Simulation summary

Task: estimate the r2SCAN+D3(BJ) result for C12H12Te4 (C2/m) (at 4.5 GPa).
Answer: mean atomic volume 11.0 Å^3/atom

Task: estimate the r2SCAN+D3(BJ)-ATM result for monoclinic C6N12O16 (P2_1/c) (at 2 GPa).
Answer: mean atomic volume 10.7 Å^3/atom
In the lab, C6N12O16 (P21/c) at ambient pressure shows a volume of 12.14 Å³/atom (298 K, diffraction).

Task: estimate the PBEsol result for orthorhombic Al3In2As3Sb2 (Imm2) (+1.5% biaxial strain in the (001) plane).
Answer: mean atomic volume 27.7 Å^3/atom

Q: What does HSE06+D3 give for C10H14MgN4O8 (P-1)?
A: The mean atomic volume is 9.2 Å^3/atom.
Experiment gives it a volume of 9.69 Å³/atom (293 K, diffraction).

Task: estimate the r2SCAN result for monoclinic Sn3TiS6Se2 (C2) (-0.8% biaxial strain in the (100) plane).
Answer: mean atomic volume 23.6 Å^3/atom

Q: What does MACE-MPA-0 (machine-learned potential) give for rhombohedral BiCd2AcO6 (R3) (R3 order with 62% unlike pairs)?
A: The mean atomic volume is 15.5 Å^3/atom.

Q: What does SevenNet-0 (machine-learned potential) give for rhombohedral ordered Mg0.75Cd0.25O (R-3m)?
A: The mean atomic volume is 10.6 Å^3/atom.

Task: estimate the PBEsol result for orthorhombic RuW2 (Cmcm).
Answer: mean atomic volume 15.0 Å^3/atom

Task: estimate the PET-OMat-S+D3(BJ) (machine-learned potential) result for tetragonal TiGeO4 (I4_1/amd).
Answer: mean atomic volume 10.6 Å^3/atom

Q: What does LDA+SOC give for cubic PdRb2H6 (Fm-3m) (+0.5% biaxial strain in the (001) plane)?
A: The mean atomic volume is 15.8 Å^3/atom.

Q: What does PBEsol give for Cs4Au2BiP (Amm2)?
A: The mean atomic volume is 38.2 Å^3/atom.

Task: estimate the SCAN+rVV10 result for monoclinic SiH4 (C2/c).
Answer: mean atomic volume 11.9 Å^3/atom

Q: What does LDA give for tetragonal CrCaO2 (P4/mmm) (remark: not the ground state; doubtful)?
A: The mean atomic volume is 10.9 Å^3/atom.

Task: estimate the r2SCAN+D3(BJ) result for AuNCO (Cmcm) (at 8 GPa).
Answer: mean atomic volume 12.5 Å^3/atom

Q: What does MACE-MPA-0 (machine-learned potential) give for tetragonal Ni2PtGe (I-4m2)?
A: The mean atomic volume is 12.8 Å^3/atom.

Q: What does LDA give for Sr2ScNbO6 (Fm-3m)?
A: The mean atomic volume is 12.7 Å^3/atom.